Computed values

We ran PBE on KPd2O3 (R-3m) (+0.5% biaxial strain in the (0001) plane) and found that its volume is 17.4 Å³ per atom. Experimentally, unstrained KPd2O3 (R-3m) has a volume of 16.66 Å³/atom (293 K, diffraction).

We ran PBE+D3(BJ) on Ga3InSe4 (P3m1) and found that its volume is 25.7 Å³ per atom.

When simple cubic bismuth is calculated with r2SCAN, the volume is 34.5 Å³ per atom. In the lab, Bi (R-3m) shows a volume of 35.38 Å³/atom (diffraction).

We ran MACE-MPA-0 (machine-learned potential) on skutterudite iron triantimonide and found that its volume is 23.8 Å³ per atom.